First-principles data

SnBi2As in C2/m, #12 by optPBE-vdW => computed bandgap energy 0.0 eV
hexagonal Sb2Te in P-3m1, #164 by r2SCAN+D3(BJ) => a-axis lattice constant 4.308 Å, lattice constant c 17.75 Å [measured: a = 4.274, c = 17.652 Å (trigonal)]
CdSnO3 (cadmium metastannate) in R3c, #161, (11-20) surface, slab thickness = 8.3 Å by PBEsol+D3 => computed bandgap energy 0.7 eV [measured: bulk CdSnO3 (Pnma): band gap 3.0 eV (powder)]
In2BiO5 in C2/c, #15, (110) surface, slab thickness = 10.0 Å by DFT (PBEsol) (remark: doubtful: the cells may differ in a second way, such as a distortion that only some of them made, so their differences needn't come from the stated change) => EA 5.6 eV
Na3ScF6 in P21/c, Se substituting for F (site 1 of 3), 1 in 24 by mBEEF => total magnetization of the cell 1 μB, largest atomic spin magnetic moment 0.540 μB
BaSc2Te4 in Cmcm, #63, Pb on the Sc site (Pb_{Sc}), 1 out of 8 by PET-OMAD-S+D3(BJ) (machine-learned potential) => ΔE_sub 2.9 eV
ZrNi2Cu in I4/mmm, #139, neutral antisite Zr on the Ni sublattice (Zr_{Ni}), cell size N_atoms = 32 by HSE06 hybrid DFT => N(E) within ~0.4 eV of E_F 0.375 states/eV per atom
Pd2Ag7 in P-31m by GAM (remark: doubtful) => N(E) within ~0.2 eV of E_F 0.330 states/eV per atom
CsCl-type CaPd in Pm-3m, (110) surface, 7.4 Å film by HISS (remark: doubtful: it includes the strain energy of another functional's geometry) => γ_surf 0.7 J m⁻²
Mg2Cd3S4Te in I-4m2, #119, Ag on the Cd site (Ag_{Cd}) (next to 4 S), 1 out of 15 by r2SCAN meta-GGA (remark: doubtful) => total magnetization of the cell 0.996 μB
Ca4Zn2Cd2As3P in Pm by r2SCAN0 => computed bandgap energy 1.9 eV
NaTaN2 in I-42d, #122, (110) surface, slab thickness = 7.5 Å by r2SCAN+D3(BJ)-ATM => EA 2.7 eV
RuO2 (ruthenium oxide) in Pa-3, #205, Ir on the Ru site (Ir_{Ru}), 1 out of 8 by PBEsol+DMFT => highest long-lived on-site d-electron moment in the paramagnetic (PM) phase 1.084 μB, maximum instantaneous local moment of a d shell 1.960 μB
ε-FeSi-type nickel monosilicide, Bi on the Ni site (Bi_{Ni}), 1 out of 16 by r2SCAN meta-GGA => ΔE_sub 5.8 eV
AuGa5Te8 in C2, #5, neutral Ga vacancy (V_{Ga}) (site 4 of 4), 56-atom host supercell, chemical potentials taken from the elemental phases by r2SCAN+rVV10+SOC (remark: doubtful: it includes the strain energy of another functional's geometry) => ΔE_f 2.0 eV
BaMg9Al3 in P-1, neutral Al vacancy (next to 10 Mg), 26-atom cell by DFT (PBEsol) => N(E) within ~0.4 eV of E_F 0.415 states/eV per atom
In5GaAs3Sb3 in P3m1 by r2SCAN meta-GGA => a-axis lattice constant 4.432 Å, lattice constant c 21.77 Å
MnAu2Sn6 in Immm, #71, (001) surface, slab thickness = 14.3 Å by HSE06 hybrid DFT (remark: doubtful) => N(E) within ~0.2 eV of E_F 0.390 states/eV per atom
Ca2TaIr4Si3 in P-4m2, #115, neutral Si vacancy (V_{Si}) (4-fold site), 30-atom host supercell, chemical potentials taken from the elemental phases by r2SCAN meta-GGA => ΔE_f 2.8 eV
Rh8Co in I4/mmm, (001) surface, 7.5 Å film by HSE06 hybrid DFT (remark: not the ground state; doubtful) => work function φ 4.6 eV
RuNi4Al5 in C2/m, (110) surface, 7.7 Å film by r2SCAN+rVV10 => γ_surf 2.3 J m⁻²
Tl2HfSe3 in P21/m, #11 by r2SCAN+rVV10 => mean interlayer distance 10.53 Å
Pt2AgGe in C2/m by MGGAC => N(E) within ~0.4 eV of E_F 0.320 states/eV per atom
ReAl12 in Im-3, #204 by r2SCAN meta-GGA => a-axis lattice constant 7.481 Å, density ρ 4.045 g/cm3, average nearest-neighbor distance 2.698 Å, minimum interatomic distance 2.698 Å [measured: a = 7.528 Å (cubic), density 3.97 g/cm³ (X-ray)]
BaPt2Zn4 in P42/mnm, #136, (100) surface, slab thickness = 3.9 Å by HSE06 hybrid DFT => N(E) within ~0.2 eV of E_F 0.179 states/eV per atom
W2Mo2STe7 in P3m1, #156, neutral Te vacancy (V_{Te}) (site 5 of 7), cell size N_atoms = 36 by SOGGA => computed highest occupied to lowest unoccupied eigenvalue gap 0.067 eV
Hf3ZrO in Pm-3m, #221, S on the O site (S_{O}), 1 out of 8 by OFR2 => N(E) within ~0.4 eV of E_F 0.736 states/eV per atom
Ba9In4 in I4/m, (101) surface, 16.2 Å film by DFT (PBEsol) => computed bandgap energy 0.0 eV
InPbClI2 in Cmcm, #63 by DFT-LDA => hole effective mass (harmonic mean over directions) 0.612 m₀
γ-TiAl in P4/mmm, Cd substituting for Al, 1 in 16 by r2SCAN+rVV10 => N(E) within ~0.4 eV of E_F 0.833 states/eV per atom
Ag2Bi2O2SSe in P4mm, Te substituting for Se, 1 in 4 by HSE06+D3(BJ) => ΔE_sub 0.5 eV
BiSbTe2Se, neutral antisite Se on the Te sublattice (Se_{Te}) (site 1 of 4) in a sheet, cell size N_atoms = 20 by PBE0@PBE (remark: doubtful) => E_vac − E_VBM 6.1 eV